Calculated properties

formula	symmetry	system	experiment	functional	result
La5MgSn3	P63/mcm	-	-	r2SCAN	magnetic moment at the Sn site -0.07 μB
Ti₅Ni₆Zn	#71	-	-	r2SCAN	Re ε_r at 633 nm wavelength 6.8; ε_2 at 633 nm 13
LaPt2Al5	Immm	-	-	r2SCAN	CIELAB lightness L* 80; a* coordinate in CIELAB color space -1; CIELAB b* (+ yellow, − blue) 0.00; CIELAB chroma 1
CaRh₆Sb₃As	#187	recoil-free γ-ray resonance absorption by antimony-121	-	r2SCAN	antimony isomer shift referenced to InSb 1.91 mm/s; quadrupolar coupling constant at the Sb nucleus 5.02 mm/s; EFG V_zz (Sb) 11.4 ×10²¹ V/m²; quadrupole asymmetry parameter for antimony 0.99
C₈H₆BCl₂N	#2	-	-	r2SCAN+rVV10	nitrogen 2p occupation number per atom 3.4; occupied N 2p band center relative to the valence band maximum -6.34 eV; chlorine 3p occupation number per atom 5.1; occupied Cl 3p band center relative to the valence band maximum -3.18 eV
CsK₂InCl₆	#146	-	-	r2SCAN+rVV10	average volume per atom 33.5 A^3/atom
Sc₄W₂Ge₃C₃	#15	-	-	r2SCAN	nearest-neighbour bond length d(W–C) 2.07 Å; nearest-neighbour bond length d(Sc–C) 2.27 Å; closest Ge–Ge contact distance 2.67 Å
hafnium trisulfide	#63	-	HfS3 (monoclinic P2_1/m, P21/m): band gap = 2.45 eV (single crystal, UV-VIS absorption)	GW (G0W0 from r2SCAN)	theoretical band gap 2.19 eV
Ac₆MnSi₂S₁₄	#143	-	-	r2SCAN+rVV10	magnetic moment at the Mn site 4.38 μB
BaInGa	#129	-	-	r2SCAN	dip position in the reflection spectrum 410 nm; reflectance at the dip minimum 57 %
Ti12CoIn3	P4/mmm	-	-	r2SCAN	indium 5p occupation number per atom 2.9; occupied In 5p band centre relative to E_F -2.45 eV
Sr₃Ca₄Sn₃N₂	#65	-	-	r2SCAN	CIELAB lightness L* 69; a* coordinate in CIELAB color space 2; CIELAB b* (+ yellow, − blue) -1; CIELAB chroma 2